Simulation summary

Crystal  Symmetry  System  Functional  Remark  EA [eV]  measured
orthorhombic CoLuH3  No. 63  (100) facet, 7.1 Å slab  HSEsol  doubtful: this k-mesh is coarse for a metal  2.80  -
cubic KCsSiH6  No. 216  (110) facet, 5.7 Å slab  PBEsol+D3(BJ)  -  1.44  -
β-AlAgO2  -  (100) facet, 13.4 Å slab  PBEsol  -  4.95  -
tetragonal GeTe2  No. 122  (110) facet, 8.3 Å slab  PBEsol  -  4.16  -
CsZnAs  C2/m  (010) surface, 4.2 Å film  TM  -  2.69  -
rhombohedral TiSrO3  No. 148  (11-20) facet, 8.0 Å slab  rev-vdW-DF2  -  2.38  TiSrO3 (perovskite, Pm-3m): electron affinity = 4.1 eV (single crystal)
monoclinic Sn2MnO2Cl2  No. 12  sheet, 2-layer slab  HSE06  not the ground state  3.25  -
monoclinic Al3GaP2Sb2  No. 8  (010) facet, 4.1 Å slab  TM  -  3.70  -
rhombohedral BeCs4P2  No. 166  (11-20) facet, 14.9 Å slab  HLE17  -  1.71  -
tetragonal TaYO4  No. 109  (110) facet, 9.8 Å slab  LDA  -  3.60  -
SnSiGe2  P-3m1  (10-10) surface, 10.7 Å film, hydrogen-capped  HSE06  -  3.75  -
Zn3MgTe4  -  (11-20) film, ≈11-Å-thick layer  HISS  -  2.93  -
Si  Ia-3  (110) surface, 9.3 Å film, hydrogen-capped  r2SCAN  -  4.04  -
CdHg2Se2Te  Cmc21  (110) surface, 19.8 Å film  sX-LDA  -  4.98  -
PbSnSTe  Cm  (010) surface, 4.3 Å film  r2SCAN  -  3.34  -
monoclinic ThLi2K2S4  No. 12  (010) facet, 6.2 Å slab  GAM  -  1.80  -
tetragonal HoAsO4  No. 141  (110) facet, 7.5 Å slab  HSE06  -  3.50  -
Pt3S2TeSe3  -  sheet  PBEsol  doubtful  4.56  -
monoclinic Ti3Ba2Se8  No. 12  (110) facet, 13.2 Å slab  sX-LDA  -  3.61  -
rhombohedral AuCs5As2  No. 166  (11-20) facet, 6.1 Å slab  HSE06  -  1.10  -
rock-salt PbPo  -  (001) facet, 16.4 Å slab  HSE06  -  3.93  -
orthorhombic GeO2  No. 33  (100) facet, 5.2 Å slab  r2SCAN+D3(BJ)  -  4.28  -
orthorhombic Sc2S3  No. 70  (001) facet, 21.8 Å slab  r2SCAN  -  4.22  -
orthorhombic VRb2Cl3F  No. 71  (100) facet, 8.4 Å slab  r2SCAN  not the ground state  1.49  -
Cd4MnS4Se  I-4  (100) surface, 18.3 Å film  PBEsol  -  4.83  -
trigonal IrLaSbO6  No. 149  (11-20) facet, 5.3 Å slab  HSEsol  doubtful: this k-mesh is coarse for a metal  4.68  -
BaMg2As2  I4/mmm  (100) surface, 4.3 Å film  LDA  -  2.83  -
AgCoF4  Cmmm  (010) surface, 10.9 Å film  HSE06  not the ground state  5.92  -
monoclinic HgAg2GeSe3Te  No. 8  (010) facet, 8.4 Å slab  r2SCAN  -  4.40  -
monoclinic SnRbCl2I  No. 11  (110) facet, 9.2 Å slab  PBEsol+D3(BJ)  -  2.97  -
orthorhombic Cu2LiKCl4  No. 23  (001) facet, 4.0 Å slab  r2SCAN  -  2.24  -
Ge2STe  P21/m  (010) surface, 10.0 Å film  HISS  -  3.94  -